First-principles data

Formula, Space group, System, Theory, Theoretical VBM–CBM gap [eV], observed
rhombohedral CuNO3, R-3c, -, DD-RSH-CAM, 3.56, -
cubic Co2GaGe, Fm-3m, -, r2SCAN+SOC, 0.00, -
tetragonal LaHgAsO, P4/nmm, -, DD-RSH-CAM, 1.00, -
Hg2Cd4SeTe5, P3m1, -, WC, 0.00, -
monoclinic Pb2SnF8, C2/m, -, HSE06, 5.61, -
tetragonal Be2SSe, I-42d, uniaxial [100] strain of +0.8%, GGA-PBEsol, 2.57, -
MgCd2Se3, Cc, -, GGA-PBEsol, 1.14, -
trigonal HfSnTe4, P3m1, -, HSE12+SOC, 0.00, -
tetragonal BeCdSnSiP4, I-4, -, CAM-B3LYP, 4.12, -
trigonal CaCo2O6, P-31m, uniaxial [11-20] strain of +2.25%, GGA-PBEsol, 0.00, -
NiAg2In4, R-3m, -, PBEsol+DMFT, 0.00, -
KHg2InSe4, I222, +4.5% shear strain between [100] and [010], GGA-PBEsol, 1.25, -
tetragonal BeZnTe2, P-4m2, uniaxial [001] strain of -0.75%, DSH, 2.86, -
stannite-type Cu2CdSnSe4, -, -, SOGGA, 0.00, band gap 0.89 eV
RbNaTl2BrCl3, Pm, -, GGA-PBEsol, 3.17, -
monoclinic Zr2CoNi, P2_1/m, (001) plane strained biaxially by -0.5%, optB88-vdW, 0.00, -
In3Al2AsSb4, R3m, at 4.5 GPa, M08-HX, 3.00, -
hexagonal YNiSi, P6_3/mmc, -, HSE06, 0.00, -
polar orthorhombic ZrO2, -, -, AM05, 3.86, ZrO2 (phase not stated): band gap 5.8 eV (indirect)
tetragonal CsK2Au3, P4/mmm, at the lattice parameters of CsRb2Au3, HSE06, 0.30, -
trigonal InSnS3, P-31m, -, HSE06+D3(BJ), 0.98, -
tetragonal In3Ga2N5, I-4m2, -, HSE06, 1.15, -
triclinic NaAgCdSiS2Se2, P1, -, HISS, 2.64, -
trigonal Os3As2, P-3m1, -, HISS, 0.00, -
AgY2, P4/mmm, -, LDA, 0.00, -
rhombohedral BeCd2ZnTe4, R3m, (0001) plane strained biaxially by +1%, HSE06, 1.89, -
orthorhombic NaHSe, Amm2, -, PBE0, 3.56, -
rhombohedral HfWTi2C4, R3m, -, AM05, 0.00, -
monoclinic Hf2ZrSSe5, Cm, (001) plane strained biaxially by +2%, DD-r2SCANH, 1.59, -
YIn2Al, P4/mmm, -, HSE12s, 0.00, -
tetragonal Sr2Fe2OSe2F2, I4/mmm, P = 12 GPa, rVV10, 0.00, -
tetragonal HfSn3O8, P-4m2, -, HSE06, 4.00, -